Computed values

r2SCAN predicts that Al1 Cs1 H6 Li1 Rb1 (P3m1) (remark: without LO-TO splitting) has a highest phonon wavenumber at q = 0 (without LO–TO splitting) of 1489 cm-1. When MgO2 (Pa-3) is measured, the optical gap is 4.41 eV (nanostructure, UV-Vis absorption). HSE06 gives pyrite-type MgO2 ((001) in-plane biaxial strain of -2%) a calculated direct band gap of 6.352 eV. LDA gives Cd1 Pb4 Se2 Te3 (R3m) (remark: doubtful: it includes the strain energy of another functional's geometry) a ΔEf of -0.40 eV/atom. r2SCAN gives the zirconium platinum nickel germanide Zr4Pt3NiGe4 (R3m) a crystal density of 9.510 g/cm³, a mean NN distance of 2.608 angstrom, a cell parameter a of 4.313 angstrom, a length of lattice vector c of 42.25 angstrom and an average distance from the Zr site to the atoms in its nearest-neighbour shell of 2.736 angstrom. r2SCAN predicts that the cesium indium chloride Cs3InCl6 (R-3) has a ΔEf of -1.98 eV/atom. PBEsol predicts that Cs1 F5 Rb1 Sb1 (Amm2) ((100) in-plane biaxial strain of -1.6%) (remark: without LO-TO splitting) has a highest phonon wavenumber at q = 0 (without LO–TO splitting) of 522 cm-1. r2SCAN gives C1 Ge3 Pb2 Sn2 (Pmm2) an electronic density of states near the Fermi level (within about 0.2 eV) of 0.170 states/eV per atom, a GH of 28.58 GPa, a Hill-averaged Young's modulus of 73.31 GPa, a ν (Hill average) of 0.283, a polycrystalline P-wave velocity of 3.710 km s⁻¹ and a vt (polycrystal) of 2.042 km s⁻¹. PBEsol gives Ga1 N1 O1 Zn1 (Pca21) a V/N of 11.6 A^3/atom. LDA predicts that ordered InTe0.5S0.5 (Pmn21) ([001] axis strained uniaxially by -1%) (remark: doubtful: it relaxed to a cell whose proportions differ from the given one's by over 8%) has a V/N of 26.9 A^3/atom. HSE06 gives LiBiF4 (I41/amd) a ΔEf of -2.57 eV/atom. BLYP predicts that PbZn3O4 (P-4m2) has a ΔEf of -1.34 eV/atom. r2SCAN predicts that As2 Ga4 Ge1 Se1 (I-42m) (same cell size and shape as Ga4GeSb2Se) has a mean NN distance of 2.543 angstrom and an average As-site bond length (4 nearest neighbors) of 2.562 angstrom.